DFT results

When tetragonal CaCo₂Ge₂ [I4/mmm] (on the lattice of CaCo2Sn2) is calculated with r²SCAN+rVV10, the spin polarization around the Fermi energy is -13.76 % and the maximum atom-resolved spin moment is 0.757 μB. We ran PBEsol on cubic GaS₄V₂ [Fd-3m] (remark: not the ground state) and found that its spin polarization around the Fermi energy is 76.54 %, its G_Hill is 18.79 GPa, its Young's modulus E in the Hill approximation is 52.71 GPa, its stiffness matrix element C11 is 110.3 GPa, its stiffness matrix element C12 is 80.16 GPa and its stiffness matrix element C44 is 21.77 GPa. When tetragonal Co₅MgV₄ [P4/mmm] is calculated with r2SCAN, the spin polarization around the Fermi energy is 76.56 %. We ran PBEsol on MnPt2Ni3 [Pmmm] (at 8 GPa) and found that its spin polarization around the Fermi energy is 12.98 % and its maximum atom-resolved spin moment is 2.858 μB. When tetragonal MnRu₅Si₄ [P4/mmm] is calculated with HSE06 (remark: not the ground state; doubtful), the spin polarization around the Fermi energy is 26.93 %. When monoclinic Co₂Cu₅Ni₅ [C2/m] (+0.75% biaxial strain in the (001) plane) is calculated with HSE06, the spin polarization around the Fermi energy is -17.13 % and the maximum atom-resolved spin moment is 2.224 μB. We ran PBEsol on tetragonal Au₅Co₄ [I4/mmm] (remark: doubtful) and found that its spin polarization around the Fermi energy is -76.62 %. When CeZnIn [P63/mmc] (+1.5% biaxial strain in the (11-20) plane) is calculated with PBEsol, the spin polarization around the Fermi energy is 58.38 %, the maximum atom-resolved spin moment is 0.704 μB, the energy difference ΔE with respect to the unstrained lattice is 3.598 meV atom⁻¹ and the average in-plane normal stress (+ tensile, − compressive) is 1.599 GPa. When hexagonal Co₃Re [P6₃/mmc] (on the lattice of ReIr3) is calculated with r2SCAN, the spin polarization around the Fermi energy is -29.69 % and the maximum atom-resolved spin moment is 1.871 μB. We ran WC on ErTiSi [P4/nmm] (+2.4% biaxial strain in the (110) plane) and found that its spin polarization around the Fermi energy is -84.70 % and its maximum atom-resolved spin moment is 2.506 μB. As measured, ErTiSi (P4/nmm) has an ordered moment of 8.4 μB (for Er, give or take 0.5, at 2 K, by neutron diffraction, on a powder). We ran LDA on tetragonal CoGaGe [P4/nmm] (+2.4% biaxial strain in the (001) plane) (remark: doubtful: the smearing may have much effect on the result) and found that its spin polarization around the Fermi energy is -0.72 % and its maximum atom-resolved spin moment is 0.251 μB. We ran PBEsol on monoclinic Co₄Ga₂LaY₂ [C2/m] and found that its spin polarization around the Fermi energy is -9.55 % and its maximum atom-resolved spin moment is 0.480 μB. We ran r2SCAN on hexagonal CsI₃Ti [P6₃/mmc] (+2% biaxial strain in the (10-10) plane, other dimensions held) and found that its spin polarization around the Fermi energy is 100 % and its maximum atom-resolved spin moment is 1.365 μB. We ran PBEsol on UNi2P2 [I4/mmm] (+0.75% uniaxial strain along [110]) and found that its spin polarization around the Fermi energy is 40.50 %, its maximum atom-resolved spin moment is 1.381 μB, its energy difference ΔE with respect to the unstrained lattice is 0.402 meV atom⁻¹ and its applied uniaxial stress (σ > 0 for tension) is 1.469 GPa. When orthorhombic CuLa₂N₃ [Immm] (-1.2% biaxial strain in the (100) plane) is calculated with HSE06 (remark: doubtful), the spin polarization around the Fermi energy is -57.61 %. When PrNi5 [P6/mmm] is calculated with PBEsol, the spin polarization around the Fermi energy is -3.98 % and the maximum atom-resolved spin moment is 0.224 μB. We ran vdW-DF-C09 on rhombohedral CsF₆Ir [R-3m] and found that its spin polarization around the Fermi energy is -100 % and its maximum atom-resolved spin moment is 1.166 μB. We ran HSE06 on orthorhombic Ag₂Cu₂EuGe₄Na [C222] (remark: doubtful) and found that its spin polarization around the Fermi energy is 1.51 %. We ran PBEsol on hexagonal Pd₆TiY₂ [P6/mmm] and found that its spin polarization around the Fermi energy is 8.15 %. When Ce2AgAuSi2 [P3m1] (-1.5% uniaxial strain along [1-100]) is calculated with PBEsol, the spin polarization around the Fermi energy is 73.68 %, the maximum atom-resolved spin moment is 0.724 μB, the energy difference ΔE with respect to the unstrained lattice is 1.857 meV atom⁻¹ and the applied uniaxial stress (σ > 0 for tension) is -1.950 GPa. We ran r2SCAN on monoclinic MnO₄TiV [Cm] and found that its spin polarization around the Fermi energy is -18.20 % and its maximum atom-resolved spin moment is 4.359 μB. When Nb3VS6Se2 [P3m1] is calculated with rVV10 (remark: doubtful: a missing or small moment may come from starting with too little spin, or none), the spin polarization around the Fermi energy is -4.33 %. We ran rVV10 on rhombohedral AgBr₆CuIr [R3] (-1.2% biaxial strain in the (0001) plane) (remark: doubtful: the smearing may have much effect on the result) and found that its spin polarization around the Fermi energy is -41.46 % and its maximum atom-resolved spin moment is 0.307 μB. When ErZrBi [P4/nmm] (at 4.5 GPa) is calculated with HSE06, the spin polarization around the Fermi energy is -74.69 % and the maximum atom-resolved spin moment is 2.284 μB. When trigonal GeNiS₃ [P-31m] is calculated with vdW-DF, the spin polarization around the Fermi energy is 59.18 % and the maximum atom-resolved spin moment is 0.618 μB. We ran optPBE-vdW on monoclinic Bi₂NiO₈Pt [P2/m] and found that its spin polarization around the Fermi energy is -5.87 % and its maximum atom-resolved spin moment is 0.797 μB. When hexagonal AgAsC₂Mn₄ [P-6m2] is calculated with BEEF-vdW, the spin polarization around the Fermi energy is -38.88 % and the maximum atom-resolved spin moment is 2.437 μB. When trigonal C₈Si₅V₃ [P3m1] is calculated with PBEsol (remark: doubtful: the cells may be in different spin or electronic states, so their differences needn't come from the stated change), the spin polarization around the Fermi energy is 2.00 %. We ran LDA on monoclinic Cr₂HfN [Cm] and found that its spin polarization around the Fermi energy is 4.79 % and its maximum atom-resolved spin moment is 1.887 μB. We ran r2SCAN on orthorhombic Br₁₀Cl₂Cs₃Ir₂Rb [Pmm2] (at 2 GPa) (remark: doubtful: the average over energy may be far from the value at the Fermi level itself, and can even change the other way) and found that its spin polarization around the Fermi energy is -50.68 %. When cubic Cu₂ErMg [Fm-3m] is calculated with PBEsol (remark: not the ground state), the spin polarization around the Fermi energy is -72.98 % and the maximum atom-resolved spin moment is 2.545 μB. When monoclinic FeNb₂S₅Te [Cm] is calculated with r2SCAN (remark: doubtful), the spin polarization around the Fermi energy is -29.36 %.